Simulation summary

HISS run on powellite (CaMoO4), Co_Mo defect, site fraction 1/4 (remark: doubtful) finished: calculated largest spacing between adjacent energy levels near the Fermi level = 2.670 eV [measured: undoped CaMoO4 (tetragonal scheelite, I41/a): band gap 4.5 eV (single crystal, optical absorption)]
GGA-PBEsol run on Cd4Hg2MgZnTe8 (P1) finished: V/N = 33 Å³ per atom
PET-MAD-S 1.6 (machine-learned potential) run on Fr2Ga3 (Fmmm), Zn substituting for Ga (5-fold site), 1 in 18 finished: substitutional energy = 0.3 eV
GGA-PBEsol run on RbAu3Se2 (P-3m1) finished: V/N = 28 Å³ per atom [measured: volume 28.17 Å³/atom (diffraction)]
r²SCAN run on Ga5N2PAs2 (R3m) finished: elastic stiffness constant C44 = 49.30 GPa, VRH Poisson's ratio = 0.285, hardness (Vickers, empirical estimate) = 7.326 GPa, longitudinal sound velocity vl (polycrystalline) = 5.515 km/s, aggregate shear-wave velocity VS = 3.024 km/s, elastic Debye temperature θD = 387.0 K
GGA-PBEsol run on Y2RuCo (Fm-3m), (110) surface plane, d_slab = 11.8 Å finished: magnetization M = 0.1 μ_B/atom
GGA-PBEsol run on SrSn4 (Cmcm), (110) surface plane, d_slab = 9.1 Å finished: density of electronic states g(E) within roughly 0.2 eV on either side of the Fermi level = 0.437 states/eV per atom
HISS run on BaAu2GeSn (P4/nmm) finished: density of electronic states g(E) within roughly 0.4 eV on either side of the Fermi level = 0.358 states/eV per atom
GGA-PBEsol run on HgMoO4 (C2/c), neutral Mo_Hg defect, 24-atom supercell, referenced to the pure elements finished: formation energy = -0.3 eV
PBEsol+D3(BJ) run on RbMg4Sb3 (P4/mmm), neutral Cu_i defect, 32-atom supercell, referenced to the pure elements finished: formation energy = 1.2 eV
GGA-PBEsol run on Pd6InBi2, (10-10) film, thickness ≈ 13 Å, indices referred to the ordered cell finished: density of electronic states g(E) within roughly 0.2 eV on either side of the Fermi level = 0.350 states/eV per atom
BEEF-vdW run on chalcopyrite ZnSiAs2 finished: calculated largest spacing between adjacent energy levels near the Fermi level = 0.827 eV, calculated electronic gap between occupied and empty levels = 0.827 eV [measured: band gap 1.7 eV (chalcopyrite, 300 K, direct)]
DFT-LDA run on ordered Zr0.5Ti0.5Si (Pmn21), (100) surface plane, d_slab = 3.7 Å finished: calculated bandgap = 0.0 eV
CHGNet 0.3.0 (machine-learned potential) run on VSnO2 (R-3m) (remark: without LO-TO splitting) finished: highest Γ-point phonon frequency = 436 1/cm
rev-vdW-DF2 run on Cs2AgPbBr5Cl (I4mm) (remark: doubtful: it includes the strain energy of another functional's geometry) finished: formation enthalpy = -1.4 eV/atom
GGA-PBEsol run on Zr2Ti2GeSi (P4mm), neutral Si-on-Ge antisite, 24-atom cell, from the pure elements finished: formation energy = -0.1 eV